CrTaC (P3m1) (-0.75% (11-20) biaxial strain) was studied in OFR2, where its D(E) averaged from about 0.2 eV below to about 0.2 eV above EF equals 0.440 states/eV per atom and its average Fermi velocity equals 3.839 10⁵ m/s.
hexagonal gallium nitride (+2% (10-10) biaxial strain) was studied in PBE0, where its atomic volume equals 11.7 Å³ per atom. Measurements on unstrained GaN (P63mc) find a volume of 11.52 Å³/atom (diffraction).
Within HSE, AuRbC2 (P4/mmm) (-4.5% uniaxial strain parallel to [001]) is found to have a computed band-gap energy of 2.53 eV.
Within PET-OMat-S (machine-learned potential), TiAg2In (P2/m) is found to have an atomic volume of 18.8 Å³ per atom.
Ga4Ti2Lu (I4/mmm) was studied in GGA-PBEsol, where its D(E) averaged from about 0.2 eV below to about 0.2 eV above EF equals 0.776 states/eV per atom.
Within HSE, Li2TiN2 (P-3m1) (+2.4% uniaxial strain along [1-100], other dimensions held) is found to have a computed band-gap energy of 1.88 eV.
Within WC, TlGeSbI6 (P312) is found to have an average electron effective mass of 0.37 mₑ.
FeEuGe3 (I4mm) was studied in r²SCAN, where its D(E) averaged from about 0.2 eV below to about 0.2 eV above EF equals 0.910 states/eV per atom, its spin polarization P close to the Fermi level equals 15.27 %, its G_VRH equals 38.44 GPa, its polycrystalline Young's modulus (Hill) equals 98.33 GPa, its single-crystal elastic constant C11 equals 122.2 GPa and its single-crystal elastic constant C12 equals 47.27 GPa.
AlCu5 (Cmmm) was studied in r²SCAN, where its formation enthalpy equals -0.13 eV/atom.
Ga5MgO8 (F-43m) was studied in r2SCAN-L, where its D(E) averaged from about 0.4 eV below to about 0.4 eV above EF equals 0.086 states/eV per atom.
Ta2W3CN4 (P-6m2) was studied in GGA-PBEsol, where its computed band-gap energy equals 0.00 eV.
Mo3Al2Cu3 (P-4m2) was studied in WC, where its D(E) averaged from about 0.2 eV below to about 0.2 eV above EF equals 0.616 states/eV per atom.
Within HSE, AgCuHgGeSe4 (I-4) is found to have a computed band-gap energy of 0.43 eV.
Within GGA-PBEsol, Ga3La2Mg (P4/mmm) is found to have a formation enthalpy of -0.45 eV/atom.
Within GGA-PBEsol, Ga3B2As5 (R3m) is found to have an atomic volume of 18.9 Å³ per atom.
CdMg4S5 (I-4m2) was studied in DFT-LDA, where its average electron effective mass equals 0.24 mₑ.